First-principles data

## SiGe4C (space group P3m1), +2.25% uniaxial strain along [1-100]
GFN1-xTB (tight binding) results
volume: 20 Å3/atom

## Si3GeSn2 (space group P3m1), -1.5% biaxial strain in the (0001) plane
DFT-PBEsol results
volume: 24 Å3/atom

## RbScMgBr6 (space group P312)
TM results
volume: 34 Å3/atom

## CuAlSn2O6 (space group R3), at 8 GPa
HSEsol results
volume: 10 Å3/atom

## Mo3Ir (space group Pm-3n)
DFT-r2SCAN results
volume: 15 Å3/atom

## Ag2CdGeTe2Se2 (space group C2)
DFT (LDA) results
volume: 27 Å3/atom

## HfTaMo2 (space group P4/mmm)
DFT-HSE06 results
volume: 17 Å3/atom

## AuCuIn2O4 (space group P-6m2), at 4 gigapascals
r2SCAN+SOC results
volume: 14 Å3/atom

## Hg2SiSe4 (space group I-4)
MACE-MPA-0 (machine-learned potential) results
volume: 28 Å3/atom

## Pt3B (space group P6_322)
SCAN results
volume: 13 Å3/atom

## GeSi2 (space group P2/m)
GFN1-xTB (tight binding) results
volume: 23 Å3/atom

## NaGaTe2 (space group I4/mcm)
CAM-B3LYP results
volume: 30 Å3/atom

## SrLiAs (space group P-6m2)
r2SCAN+SOC results
volume: 24 Å3/atom
experiment: SrLiAs (Pnma): volume = 23.13 Å³/atom (295 K, diffraction)

## Ti2AuNiAl2 (space group P-6m2)
PET-OMat-S (machine-learned potential) results
volume: 15 Å3/atom

## HfZrSn2As2 (space group P4mm)
vdW-DF-cx results
volume: 21 Å3/atom

## Ga3AlAs2Sb2 (space group Pmm2), under biaxial strain of +0.8% in the (100) plane
DFT-r2SCAN results
volume: 26 Å3/atom

## Pt4GaSi (space group P4/mmm)
HSE12s+SOC results
volume: 16 Å3/atom

## GeSeH2 (space group Cm)
r2SCAN+rVV10 results
volume: 21 Å3/atom

## BaIrSnO6 (space group P312)
mBEEF results
remark: not the ground state
volume: 16 Å3/atom

## SrRhIrGe2 (space group I-4m2)
DFT-HSE06 results
volume: 19 Å3/atom

## CaZrIr2 (space group P4/mmm)
PET-OMat-S (machine-learned potential) results
volume: 19 Å3/atom

## AgF (space group P6_3/mmc), under biaxial strain of +2.4% in the (0001) plane
MS-B86bl results
volume: 15 Å3/atom
experiment: unstrained AgF (Fm-3m): volume = 14.89 Å³/atom (diffraction)

## PbCO2Cl (space group C2/m), under biaxial strain of +2% in the (010) plane
DFT-PBEsol results
volume: 17 Å3/atom

## Cs2PbBrI3 (space group Immm), -0.8% biaxial strain in the (001) plane
SevenNet-l3i5+D3(BJ) (machine-learned potential) results
volume: 50 Å3/atom